First-principles data

We ran BEEF-vdW on Ti2Ga3 (P4/m) and found that its density of states within about 0.2 eV of the Fermi level is 0.550 states/eV per atom.
We ran GAM on the (010) facet of monoclinic K2 Li2 S4 Th1 (C2/m) (film 8.2 angstroms in thickness) and found that its ionization potential is 4.40 eV.
We ran DFT-HSE06 on orthorhombic Fe2 Hf1 O6 Pb1 (Amm2) (remark: not the ground state) and found that its calculated widest gap near the Fermi level is 2.246 eV, its calculated gap between filled and empty levels is 2.246 eV and its largest spin moment on one atom is 3.953 μB.
When the (11-20) surface of rhombohedral NdOF (R-3m) (3.9 Å film) is calculated with HSEsol, the ionization potential is 5.52 eV.
We ran DFT-r2SCAN on Ti3AlO (Cmcm) and found that its density of states within about 0.4 eV of the Fermi level is 0.595 states/eV per atom.
When Pd on the Ir site (Pd(Ir)) (site 1 of 3) in orthorhombic Ir4 Mg1 Sb3 Sr2 (C222) (substituted fraction x = 1/12) is calculated with DFT-PBEsol, the density of states within about 0.4 eV of the Fermi level is 0.542 states/eV per atom.
We ran DFT-r2SCAN on a neutral In vacancy (site 1 of 2) in Cu2In2SiS6 (Cc) (44-atom cell, from the pure elements) and found that its defect formation energy is 3.13 eV.
We ran DFT-r2SCAN on tetragonal Ge1 La1 N1 Ni1 (P4/nmm) and found that its density of states within about 0.4 eV of the Fermi level is 0.436 states/eV per atom.
We ran SOGGA on a neutral Sn vacancy (V(Sn)) (5-fold site) in monoclinic Cl2 Sn1 (C2/m) (Cl-rich limit, 27-atom supercell) (remark: doubtful: it includes the strain energy of another functional's geometry) and found that its defect formation energy is -1.90 eV.
When a neutral Pb antisite on the Te site (Pb(Te)) (next to 6 Pb) in rhombohedral Mg1 Pb3 Se2 Te2 (R3m) (simulation box of 32 atoms) is calculated with r²SCAN+rVV10 (remark: doubtful: the moment doesn't fit the electron count, so bands are partly filled on this k-mesh), the net spin moment of the cell is 1.852 μB and the largest spin moment on one atom is 0.521 μB.
We ran PBEsol+DMFT on orthorhombic Ba1 Cu1 Mn1 Se3 (Cmcm) and found that its largest lasting moment of a d shell in the paramagnet is 4.204 μB and its largest instantaneous moment of a d shell is 4.286 μB.
We ran rVV10 on a (0001) film of Ga2 Mg1 (~10 Å thick, outermost Ga replaced by Sn) and found that its density of states within about 0.2 eV of the Fermi level is 0.414 states/eV per atom.
When a (001) film of In1 Se1 (approximately 9 Å thick) is calculated with DFT-PBEsol, the lattice constant a is 4.108 Å, the mean distance to the nearest neighbour is 2.882 Å and the height between the outermost atoms is 5.987 Å.
We ran r²SCAN+D3(BJ) on a neutral Ga antisite on the P site (Ga(P)) in orthorhombic As1 Ga4 P1 Sb2 (Pmm2) (32-atom supercell, elemental reference states) and found that its defect formation energy is 1.63 eV.
We ran HISS on the (110) facet of cubic Cr1 Mn1 V2 (Fm-3m) (film 6.1 angstroms in thickness) (remark: doubtful: it includes the strain energy of another functional's geometry) and found that its surface energy is 3.70 J/m².
We ran SevenNet-0 (machine-learned potential) on orthorhombic Co6 Fe6 Ni1 Pt1 (Amm2) and found that its energy of formation is 0.03 eV per atom.
When WMoS2Se2 (P2/m) is calculated with vdW-DF2, the calculated smallest direct gap is 1.500 eV. In the lab, WMoS2Se2 (alloy, P63/mmc) shows an optical gap of 1.74 eV (nanostructure, UV-Vis absorbance).
We ran DFT (LDA) on tetragonal Cu2 V3 (I4/mmm) and found that its density of states within about 0.4 eV of the Fermi level is 0.795 states/eV per atom.
When the (11-20) surface of Mg2SeTe (R-3m) (6.0 Å film) is calculated with DFT (LDA), the electron affinity is 4.42 eV.
When the (010) surface of Cu2SiSeTe2 (Cmc21) (10.5 Å film) is calculated with DFT-r2SCAN, the surface energy is 0.23 J/m².
When PtAgBi2 (P-3m1) is calculated with DFT-HSE06, the calculated band gap is 0.00 eV.
We ran DFT-HSE06 on a (110) film of ScAuAgGa (about 9 Å thick, with Cu for the outermost Ag) and found that its density of states within about 0.2 eV of the Fermi level is 0.308 states/eV per atom.
When the (100) surface of AuAsTe (C2/m) (22.9 Å film) is calculated with DFT-HSE06 (remark: doubtful: this k-mesh is coarse for a metal), the work function is 4.63 eV.
When the (110) facet of cubic Al1 Ir1 Ru1 Ti1 (F-43m) (film 8.5 angstroms in thickness) is calculated with DFT-PBEsol, the calculated band gap is 0.00 eV.